With rVV10, we obtain for tetragonal AgH4WNS4 (No. 82) (remark: without LO-TO splitting) an ω_max(Γ) of 3240 cm⁻¹.
With r²SCAN, we obtain for tetragonal NiTa (No. 129) (remark: without LO-TO splitting) an ω_max(Γ) of 226 cm⁻¹.
With r²SCAN+rVV10, we obtain for rhombohedral GeBi2Te4 (No. 166) (remark: without LO-TO splitting) an ω_max(Γ) of 153 cm⁻¹. In experiments on GeBi2Te4 (R-3m), the highest zone-centre phonon is 159.8 cm⁻¹ (single crystal, 4 K, Raman scattering).
With GGA-PBEsol, we obtain for trigonal MgZn7O8 (No. 156) (remark: without LO-TO splitting) an ω_max(Γ) of 544 cm⁻¹.
Calculations on rhombohedral InGa4P5 (No. 160) with PET-OMat-S (machine-learned potential) (remark: without LO-TO splitting) yield an ω_max(Γ) of 373 cm⁻¹.
With SOGGA11, we obtain for tetragonal CsRbNa2S2 (No. 99) (remark: without LO-TO splitting) an ω_max(Γ) of 211 cm⁻¹.
Calculations on orthorhombic Ni2CuAl3 (No. 65) with GGA-PBEsol (remark: without LO-TO splitting) yield an ω_max(Γ) of 344 cm⁻¹.
Calculations on WZ InP with GGA-PBEsol (remark: without LO-TO splitting) yield an ω_max(Γ) of 326 cm⁻¹. In experiments on InP (zinc blende (B3), F-43m), the highest zone-centre phonon is 306.9 cm⁻¹ (confocal micro-Raman).